Simulation summary

[HSE06] Ba3SrGe2O8 (Amm2): average volume per atom = 14 Å^3/atom
[PBEsol] ferrous chloride (FeCl2), 2D sheet: ⟨dNN⟩ = 2.429 Å, thickness excluding van der Waals radii = 2.810 Å, unit-cell parameter a = 3.432 Å, mean Fe-site bond distance (CN = 4) = 2.429 Å
[r²SCAN] M'-yttrium tantalate: average volume per atom = 12 Å^3/atom; vs expt.: volume = 12.22 Å³/atom (diffraction)
[BLYP] CoW (Pmma, no. 51): calculated bandgap = 0.0 eV
[LC-ωPBE] ordered GaTe0.25S0.75 (Pm, no. 6), under +1.12% shear between [100] and [010]: calculated bandgap = 6.6 eV
[SevenNet-0 (machine-learned potential)] PdNi2AgIn6 (Pm) (remark: without LO-TO splitting): highest optical phonon frequency at Γ = 177 cm-1
[r²SCAN] ordered Mg0.25Hg0.75S0.625Se0.375 (P3m1, no. 156): calculated bandgap = 0.0 eV
[HSEsol] AsBHfTi (P6_3mc, no. 186): mean density of states in a window of roughly ±0.2 eV centred on EF = 0.252 states/eV per atom
[PBEsol] Cd6W (Fm-3m, no. 225): incompressibility = 90 GPa
[MN15] C6H12N2S4 (P-1, no. 2): threshold energy for strong absorption (10 per micrometer) = 3.556 eV, spectral reflectance at 589 nm = 12.21 %, index of refraction at 589 nm = 2.074, extinction coefficient κ (λ = 589 nm) = 0.000, index of refraction at 193 nm = 1.452, extinction coefficient κ (λ = 193 nm) = 0.485
[PET-OMAD-S (machine-learned potential)] Ge4Pt2Ta3Zr (P1, no. 1), P1 ordered phase, 50% dissimilar pairs: formation energy from the elements = -0.5 eV per atom
[PBEsol] MnPtSi2 (P2_1, no. 4): crystal density = 9.882 g/cm³, ⟨dNN⟩ = 2.331 Å, unit-cell parameter a = 4.559 Å, cell length b = 4.574 Å, c-axis length = 4.935 Å, angle β between the conventional lattice vectors a and c = 90.37 deg